Computed values

Compound  Space group  Functional  Volume [Å³/atom]  measured
calcite CaCO3  R-3c  PBE+D3  12.5  volume 12.27 Å³/atom (diffraction)
Ga3PAsSb  P3m1  PET-OMat-S (machine-learned potential)  24.8  -
NiBNBi  P4/nmm  LDA  12.7  -
TaP  I41md  PBEsol  15.5  -